LDA predicts that In₂BPSb₂ in I4̄m2 has an electronic density of states near the Fermi level (within about 0.2 eV) of 0.092 states/eV per atom.
r2SCAN gives LuLaP₂ in R3̄m an electronic density of states near the Fermi level (within about 0.2 eV) of 0.070 states/eV per atom.
r2SCAN predicts that ordered Sr₀.₅Ca₀.₅SO₄ in R3̄ has an electron effective mass of 0.48 m_e.
PET-MAD-S 1.6 (machine-learned potential) gives Ag₃HF₂ in P3̄m1 (remark: without LO-TO splitting) a highest-frequency Γ mode without LO–TO splitting of 464 cm⁻¹.
r2SCAN gives Si in P-62m an atomic volume of 14.0 Å3/atom. Measurements on Si (Fd-3m) find a volume of 20.02 Å³/atom (diffraction).
r2SCAN gives Ni₄VNb₃ in I4mm an electronic density of states near the Fermi level (within about 0.4 eV) of 0.737 states/eV per atom, a highest Γ-point phonon frequency of the simulation cell of 267.2 cm⁻¹ and a ΔH_mix relative to NbNi (P4/nmm) and VNi (P4/nmm) of 24.34 meV per atom.
r2SCAN predicts that MgInZr₂ in P4/mmm (on the lattice of Zr2InAl) (remark: doubtful) has a c-axis resistivity scaling figure of merit (ρ0λ) of 24.79 10⁻¹⁶ Ω m².
vdW-DF-C09 gives ordered ZnS₀.₂₅Se₀.₂₅Te₀.₅ in Pmm2 an electronic density of states near the Fermi level (within about 0.2 eV) of 0.224 states/eV per atom.
r2SCAN+D3(BJ)-ATM gives BeK₂Rb₂P₂ in R3m a formation enthalpy of -0.50 eV atom⁻¹.
optPBE-vdW predicts that MgCdSeTe in I212121 has a reciprocal of the direction-averaged inverse hole effective mass of 0.324 m_e.
PET-MAD-S 1.6 (machine-learned potential) gives YGeTe in P4/nmm a formation enthalpy of -1.06 eV atom⁻¹.
LAK predicts that cubic CeO₂ has an atomic volume of 13.8 Å3/atom. Measurements on it find a volume of 13.20 Å³/atom (diffraction).
rev-vdW-DF2 predicts that Lu₃C₂ in P3̄m1 has an atomic volume of 18.5 Å3/atom.
PBEsol gives Mg2SeS in P3m1 (1 + 1 superlattice) a highest Γ-point phonon frequency of the simulation cell of 331.3 cm⁻¹.
HSE06 predicts that GaVF₆ in R3̄ (remark: doubtful: two programs disagree under PBEsol) has a length of lattice vector c of 13.25 angstrom, a mean nearest-neighbour distance of 1.897 angstrom and a shortest F–neighbor distance in the first coordination shell of 1.891 angstrom.
rVV10 predicts that Nb2CSe2 in R-3m has a lowest ω_opt(Γ) (< 0 if imaginary) of 102.8 cm⁻¹.
MACE-MPA-0 (machine-learned potential) predicts that RbH2PO3S in Cm has a formation enthalpy of -1.65 eV atom⁻¹.
r2SCAN+D3(BJ) predicts that Ca4AsSe2Cl in I4/mmm has a formation enthalpy of -2.17 eV atom⁻¹.
LDA gives MgCaTe2 in P4/mmm an atomic volume of 27.7 Å3/atom.
HSEsol predicts that ordered VTe₁.₇₅Se₀.₂₅ in P3m1 (remark: doubtful: the cells may differ in a second way, such as a distortion that only some of them made, so their differences needn't come from the stated change) has an electronic density of states near the Fermi level (within about 0.4 eV) of 0.293 states/eV per atom.
SevenNet-0+D3(BJ) (machine-learned potential) gives CdThNAs in R3̄m an atomic volume of 20.4 Å3/atom.
CHGNet 0.3.0 (machine-learned potential) gives Zr₂CSb in P6₃/mmc a lowest ω_opt(Γ) (< 0 if imaginary) of 23.94 cm⁻¹.
PBEsol gives LaKO₂ in R3̄m (remark: doubtful) a reciprocal of the direction-averaged inverse hole effective mass of 1.469 m_e.
PBEsol gives AgPt₂Zr in P4/mmm (remark: without LO-TO splitting) a highest-frequency Γ mode without LO–TO splitting of 221 cm⁻¹.